- Ge1 O8 Si2 W1 in #12: PET-MAD-S 1.6 (machine-learned potential) (remark: without LO-TO splitting) ω_max(Γ) 867 1/cm
- C1 Si1 Ta1 V1 in #160: PBEsol average DOS within approximately ±0.2 eV of the Fermi level 0.885 states/eV per atom, mean Fermi velocity ⟨vF⟩ 3.555 10⁵ m/s
- CaSrSn2O6 in P4/mmm: HSE06@PBE calculated electronic band gap 3.3 eV
- F3 Li2 Na1 in #10: PBEsol average volume per atom 10 Å³ per atom
- Co5 Mn1 Ni4 in #156, ε_[1-100] = +3%, uniaxial: PET-OMat-S (machine-learned potential) strain energy Es 7.291 meV per atom, uniaxial stress (+ tensile, − compressive) 7.174 GPa
- Co1 Mn1 O7 V2 in #5: LDA average volume per atom 11 Å³ per atom
- B1 N1 in #42, ε_[010] = -2%, uniaxial: rev-vdW-DF2 orientationally averaged effective hole mass (harmonic average) 0.920 m_e, strain energy Es 0.528 meV per atom, uniaxial stress (+ tensile, − compressive) -0.780 GPa
- Br4 Fe1 Mn1, sheet, uniaxial strain εyy = +2%, y in-plane and ⊥ shortest lattice vector: RPBE (remark: doubtful: it includes the strain energy of another functional's geometry) strain energy Es -6.024 meV per atom
- BNbC2 in P63mc: PET-OMat-S (machine-learned potential) formation energy per atom 0.6 eV/atom
- Ge1 N4 Si1 Sn1 in #8: WC orientationally averaged effective hole mass (harmonic average) 0.656 m_e
- Cr5 Fe1 Se3 Te3 in #156, -0.5% (0001) biaxial strain: PBEsol strain perpendicular to the (0001) plane 0.446 %
- Nb1 O4 Zr1 in #123: PBEsol average volume per atom 10 Å³ per atom
- Fe3Pt2Ni in P4/mmm: LDA (remark: not the ground state; doubtful: it includes the strain energy of another functional's geometry) formation energy per atom 0.0 eV/atom
- hcp Re, +0.75% (0001) biaxial strain: PET-OMAD-S (machine-learned potential) average volume per atom 15 Å³ per atom [experiment: unstrained Re (P63/mmc): volume = 14.71 Å³/atom (diffraction)]
- ordered InSe0.75S0.25 in #156, -1% (0001) biaxial strain: LDA strain energy Es 1.513 meV per atom, average in-plane normal stress (+ tensile, − compressive) -0.899 GPa
- Au1 Hg2 Sc1 in #225: PBEsol formation energy per atom -0.7 eV/atom
- As2 Ba1 Mn2 in #139, ferromagnetic (110) planes stacked antiferromagnetically: PBE net spin moment 0.0 μB/atom
- TiRhAl2 in R-3m: SCAN average DOS within approximately ±0.2 eV of the Fermi level 0.936 states/eV per atom, mean Fermi velocity ⟨vF⟩ 3.139 10⁵ m/s
- S1 Se4 Te1 Zn6 in #156: PET-OMat-S (machine-learned potential) average volume per atom 24 Å³ per atom
- Br1 Ca1 Cl1 in #10: MACE-MPA-0 (machine-learned potential) average volume per atom 32 Å³ per atom
- Ga2 Ir1 in #123, constrained to the Ga2Cu lattice: PBEsol average DOS within approximately ±0.2 eV of the Fermi level 0.430 states/eV per atom, mean Fermi velocity ⟨vF⟩ 7.198 10⁵ m/s
- Br1 F3 in #36: LDA (remark: doubtful: it relaxed to a cell whose proportions differ from the given one's by over 8%) average volume per atom 13 Å³ per atom [experiment: volume = 16.07 Å³/atom (diffraction)]
- B8 Cr1 W1 in #12, +1.6% (010) biaxial strain: PBEsol average DOS within approximately ±0.2 eV of the Fermi level 0.107 states/eV per atom, strain energy Es 9.861 meV per atom, average in-plane normal stress (+ tensile, − compressive) 12.26 GPa
- ordered Mg0.6Cd0.4O in #139, +1.2% (100) biaxial strain: LAK (remark: doubtful) orientationally averaged effective hole mass (harmonic average) 0.716 m_e